Computed values

1. Ca<sub>2</sub>RhNiZn (space group No. 44), at p = 9 GPa: DFT (PBEsol) atomic volume 17.2 A^3/atom
2. GaPO4 (space group F-43m): r2SCAN+D3(BJ) atomic volume 18.6 A^3/atom [lab value: GaPO4 (P3121): volume = 12.60 Å³/atom (173 K, diffraction)]